## orthorhombic Ni2Ti [#71]
BEEF-vdW results
volume per atom: 12.6 A^3/atom

## hexagonal SiAs2O7 [#176]
AK13 results
hole effective mass (harmonic mean over directions): 3.304 m_e

## tetragonal Pd2Ti5 [#139]
PET-OMat-S (machine-learned potential) results
G_H: 30.07 GPa
Young's modulus E in the Hill approximation: 83.08 GPa
elastic constant C11: 129.7 GPa
elastic constant C12: 116.3 GPa
elastic constant C13: 100.7 GPa
elastic constant C33: 157.4 GPa

## orthorhombic NbTaSc2O8 [#30]
r²SCAN results
largest Nb–ligand distance in the first coordination shell: 2.148 Å

## rhombohedral Cu4Fe3 [#146], +1.5% biaxial strain in the (10-10) plane
HSE12 results
remark: doubtful: the cells may be in different spin or electronic states, so their differences needn't come from the stated change
magnetic moment: 1.35 Bohr magnetons per atom

## monoclinic BiBaPS4 [#12]
GGA-PBEsol results
volume per atom: 25.0 A^3/atom

## MnFeCo3Ni3 [Cccm], +2% biaxial strain in the (001) plane
r²SCAN results
DOS within ~0.4 eV of E_F: 0.714 states/eV per atom
near-E_F spin polarization: -58.92 %
largest on-site spin moment: 3.542 μB
total energy per atom referenced to zero strain: 4.533 meV atom⁻¹
mean in-plane normal stress in the tension-positive convention: 2.726 GPa

## tetragonal BiMnO4 [#141], spins up-up-down-down
PBEsol+SOC results
largest on-site spin moment: 1.602 μB
largest absolute orbital contribution to an atom's magnetic moment: 0.055 μB
relative total energy (ferromagnetic start = 0): 1.960 meV per Mn atom

## tetragonal Pt8Rh [#139], -0.75% uniaxial strain along [001]
HSE results
DOS within ~0.2 eV of E_F: 1.423 states/eV per atom
total energy per atom referenced to zero strain: 0.134 meV atom⁻¹
longitudinal stress in uniaxial tension (+) or compression (−): -0.611 GPa

## TiInCl6 [R-3]
LDA results
volume per atom: 21.7 A^3/atom

## tetragonal Pt4Fe2MoCu [#123], +1.5% biaxial strain in the (001) plane, other dimensions held
GGA-PBEsol results
magnetic moment: 0.86 Bohr magnetons per atom

## hexagonal Gd3O [#182]
r²SCAN results
B_0: 65 GPa

## tetragonal KLiSO4 [#82], on the lattice of LiAgSO4
HSE06+BSE results
E_b^exc of the direct-exciton ground state: 1.687 eV
BSE refractive index at 589 nm: 1.551
experiment: unstrained KLiSO4 (P63): refractive index = 1.4697 (single crystal, at 656 nm, in the basal plane)

## tetragonal Cr5V3 [#123]
LDA results
DOS within ~0.2 eV of E_F: 0.612 states/eV per atom

## LiY2RuO6 [C2/m]
GGA-PBEsol results
magnetic moment: 0.30 Bohr magnetons per atom

## tetragonal Zn2Rh4HfSi [#123]
GGA-PBEsol results
DOS within ~0.2 eV of E_F: 0.215 states/eV per atom
G_H: 86.47 GPa
Young's modulus E in the Hill approximation: 229.3 GPa
elastic constant C11: 331.1 GPa
elastic constant C12: 140.1 GPa
elastic constant C13: 188.6 GPa

## tetragonal Al3Cu2Co2 [#107]
PET-OMat-S (machine-learned potential) results
B_0: 145 GPa

## tetragonal MnLaSiN [#129], spins alternating (001) planes
HSE12 results
magnetic moment: 0.00 Bohr magnetons per atom

## rhombohedral AlW3Nb3Ti [#146], +0.75% uniaxial strain along [11-20]
HSE results
volume per atom: 16.5 A^3/atom

## monoclinic C16H6S6 [#15], at 1 GPa
rVV10 results
hole effective mass (harmonic mean over directions): 1.119 m_e

## C40 CrSi2 [#180], -2% uniaxial strain along [11-20]
GGA-PBEsol results
total energy per atom referenced to zero strain: 6.190 meV atom⁻¹
longitudinal stress in uniaxial tension (+) or compression (−): -8.627 GPa

## Pb4Mg2Se5Te [P-3m1]
r²SCAN results
electron effective mass m*: 0.26 m_e

## orthorhombic Cu2Ni [#65], on the lattice of NiAu2
r²SCAN results
mean nearest-neighbour distance: 2.669 Å
average distance from the Cu site to its 12 nearest neighbors: 2.799 Å

## monoclinic Zn2Ag9 [#12]
HSE results
computed band gap: 0.00 eV

## TlGaF6 [R-3]
GGA-PBEsol results
remark: doubtful
hole effective mass (harmonic mean over directions): 2.840 m_e

## trigonal Ge2Zn2SeTe3 [#156]
MS-B86bl results
remark: doubtful: it includes the strain energy of another functional's geometry
ΔE_f: -0.10 eV per atom

## orthorhombic BiTl2IrO8 [#65]
r²SCAN results
ΔE_f: -0.82 eV per atom

## Rb3AlF6 [I4/mmm]
vdW-DF-cx results
volume per atom: 18.0 A^3/atom

## trigonal HgCdSTe [#156]
Stillinger-Weber (force field) results
G_H: 21.07 GPa
Young's modulus E in the Hill approximation: 55.12 GPa
elastic constant C11: 70.67 GPa
elastic constant C12: 31.49 GPa
elastic constant C13: 34.74 GPa
elastic constant C33: 91.51 GPa

## rhombohedral ZnCu2Ni2 [#166]
PET-OMat-S (machine-learned potential) results
G_H: 58.27 GPa
Young's modulus E in the Hill approximation: 154.8 GPa
elastic constant C11: 255.6 GPa
elastic constant C12: 105.9 GPa
elastic constant C13: 92.91 GPa
elastic constant C33: 260.8 GPa

## ordered inverse spinel TiZn2O4, +0.75% biaxial strain in the (001) plane
GGA-PBEsol results
volume per atom: 10.8 A^3/atom
experiment: unstrained TiZn2O4 (P4322): volume = 10.81 Å³/atom (diffraction)

## triclinic C3H6Cl6Si3 [#2], at 1 GPa
rVV10 results
remark: doubtful
electron effective mass m*: 2.96 m_e